At the RPA level, WCl4 (tungsten tetrachloride) (C2/m, monoclinic) (using the r2SCAN-rVV10 relaxed structure) shows a cohesive energy of 3.55 eV per atom. In experiments on WCl4 (C2/m), the cohesive energy is 3.76 eV per atom (heats of formation). According to DFT-PBE, TlAsS2 (P21/c) has a formation energy of -0.3 eV per atom. According to hybrid DFT (HSE06), La3LuSe6 (Pnnm, orthorhombic) (using the r2SCAN-rVV10 relaxed structure) has a theoretical band gap of 1.0 eV. In the lab, La3LuSe6 (Pnnm) shows a band gap of 1.26 eV (powder, diffuse reflectance). At the PBE+D3 level, MnP-type NiSi (Pnma) shows an isotropic shear modulus of 85.6 GPa, an isotropic Young's modulus of 221 GPa, an isotropic Poisson's ratio of 0.291, an elastic constant C11 of 286 GPa, an elastic constant C12 of 174 GPa and an elastic constant C13 of 90.0 GPa. Experimentally, NiSi (Pnma) has a Young's modulus of 132 GPa (average for polycrystalline thin film). At the optB88-vdW level, Mn3Al2Si3O12 (Ia-3d) shows a lattice constant a of 11.682 Å. In experiments on it, a = 11.62 Å (spessartine). According to HSEsol, Na2Ti3O7 (sodium trititanate) (P2_1/m, monoclinic) has a theoretical least direct gap of 4.93 eV. When it is measured, the optical gap is 3.7 eV (pristine, undoped, UV-vis diffuse reflectance). At the DFT-PBE level, α-tin shows an isotropic shear modulus of 20.6 GPa, an isotropic Young's modulus of 51.9 GPa, an isotropic Poisson's ratio of 0.258, an elastic constant C11 of 55.2 GPa, an elastic constant C12 of 26.1 GPa and an elastic constant C13 of 26.1 GPa. Experimentally, Sn (Fd-3m) has a C11 of 69 GPa (cubic, single crystal) and a C12 of 29.3 GPa (semiconducting form). Experimentally, Sn (beta (white tin), I41/amd) has a Poisson's ratio of 0.33. Experimentally, Sn (tetragonal, I41/amd) has a shear modulus of 18.4 GPa. Experimentally, Sn (β (tetragonal), I41/amd) has a Young's modulus of 44 GPa. According to BLYP, Y3Sc2Al3O12 garnet has a lattice constant a of 12.524 Å. As measured, it has a = 12.271 Å (garnet). According to AM05, TlCr5Se8 (C2/m) has a lattice constant a of 18.172 Å, a lattice constant b of 3.588 Å, a lattice constant c of 8.781 Å and a cell angle β of 104.20 degrees. In the lab, TlCr5Se8 (C2/m) shows a = 18.699, b = 3.594, c = 8.942 Å (diffraction, on the paper's own axes). According to HSEsol, NiSO4·H2O (C2/c, monoclinic) has a spin moment of Ni of 1.73 μB. According to r2SCAN+rVV10, filled skutterudite CeRu4Sb12 has a bulk modulus of 108 GPa. As measured, it has a bulk modulus of 96.6 GPa (filled skutterudite, single crystal, 4.2 K, ultrasonic phase comparison). At the B3LYP level, CsVO3 (Pbcm) (remark: it relaxed far from the starting structure) shows a theoretical least direct gap of 4.82 eV. According to optB86b-vdW, Zr2Co (I4/mcm, tetragonal) has a volume of 18 Å³ per atom. When it is measured, the volume is 18.62 Å³/atom (diffraction). At the r2SCAN+D3 level, ilmenite-type magnesium titanate shows a lattice constant a of 5.038 Å and a lattice constant c of 13.812 Å. Experimentally, it has a = 5.053, c = 13.89 Å (ilmenite, powder). According to BEEF-vdW, ZrIrSn (P-62c, hexagonal) has a formation energy of -0.7 eV per atom. According to r2SCAN+U, green phase BaHo2CuO5 (remark: 4f moments left out) has a spin moment of Cu of 0.65 μB. At the AM05 level, manganosite (manganese(II) oxide) (remark: without LO-TO splitting) shows a highest zone-center phonon of 278 cm⁻¹. In experiments on it, the highest zone-centre phonon is 293.6 cm⁻¹ (rhombohedrally distorted rock salt, type-II antiferromagnetic, single crystal, 4.3 K, inelastic neutron scattering). At the DFT (r2SCAN) level, EuIrGe3 (I4mm) shows a volume of 20 Å³ per atom. At the DFT-PBEsol level, Cu3CdTi4O12 (Im-3, cubic) shows a formation energy of -2.1 eV per atom. At the r2SCAN+D4 level, cubic perovskite KMnF3 (Pm-3m) shows an isotropic shear modulus of 31.2 GPa, an isotropic Young's modulus of 81.7 GPa, an isotropic Poisson's ratio of 0.307, an elastic constant C11 of 128 GPa, an elastic constant C12 of 41.8 GPa and an elastic constant C13 of 41.8 GPa. When KMnF3 (Pm-3m) is measured, the shear modulus is 30.96 GPa (perovskite, single crystal, 298 K, Hill average of single-crystal constants, ultrasonic pulse), the Poisson's ratio is 0.294 (perovskite, single crystal, 298 K, Hill average of single-crystal constants, ultrasonic pulse), the C11 is 115.3 GPa (perovskite, 293 K, sound velocity) and the C12 is 40.5 GPa (perovskite, single crystal, 298 K, Brillouin light scattering). At the DFT (r2SCAN) level, TiS3 (titanium trisulfide) (P2_1/m, monoclinic) shows a highest phonon at Γ with LO-TO splitting of 573 cm⁻¹. According to r2SCAN+D3, double perovskite Ca2InNbO6 has an electronic permittivity of 4.38. According to r2SCAN+rVV10, GdFeO3 (Pnma) has a cohesive energy of 6.37 eV per atom. At the MS2 level, B11 TiAg (P4/nmm, tetragonal) shows a lattice constant a of 2.899 Å and a lattice constant c of 8.024 Å. In the lab, it shows a = 4.11 Å (tP4). According to DFT-PBEsol, A15 V3Si (Pm-3n) has a formation energy of -0.5 eV per atom. In experiments on it, the formation enthalpy is -163.3 kJ/mol (powder, 298.15 K, fluorine bomb combustion calorimetry). At the DFT (r2SCAN) level, KPb2Cl5 (potassium lead chloride) (P2_1/c, monoclinic) (remark: it relaxed far from the starting structure) shows a theoretical band gap of 4.1 eV. Measurements on KPb2Cl5 (P21/c) find a band gap of 4.79 eV (monoclinic). According to RPBE, tetragonal BiOI (P4/nmm) (remark: it relaxed far from the starting structure; the highest polar mode's) has a TO phonon at Γ of 433 cm⁻¹. According to HSE06, corrected for spin-orbit coupling, Bi2Ge3O9 (P6_3/m, hexagonal) has a formation energy of -1.5 eV per atom. According to rev-vdW-DF2, skutterudite CeOs4P12 has a magnetic moment of 0.0 μB per atom. At the DFT (r2SCAN) level, YNiSb (F-43m, cubic) shows a volume of 21 Å³ per atom. Measurements on it find a volume of 20.96 Å³/atom (diffraction). At the DFT (r2SCAN) level, Hg3Se2Br2 (C2/m) shows a theoretical band gap of 1.8 eV. Measurements on Hg3Se2Br2 (C2/m) find a band gap of 2.22 eV (direct). According to hybrid DFT (HSE06), rock salt ytterbium telluride (using the r2SCAN-rVV10 relaxed structure) has a theoretical band gap of 0.9 eV. Experiment gives it a band gap of 2.0 eV.